DFT results

compound & symmetry & functional & atomic volume [Å3/atom] & experiment \\
\hline
β-N$_{4}$Si$_{3}$ & - & PET-OMAD-S (machine-learned potential) & 10.5 & volume 10.39 Å³/atom (200 K, diffraction) \\
Ir$_{2}$NiPtSi$_{4}$ & Pm & PET-OMat-S (machine-learned potential) & 14.2 & - \\
LaTaO4 & I-4m2 & GGA-PBE & 16.4 & LaTaO4 (Cmc21): volume 13.63 Å³/atom (diffraction) \\
Ag$_{3}$CdMg$_{2}$ & P$\bar{3}$m1 & PET-MAD-S 1.6 (machine-learned potential) & 18.2 & - \\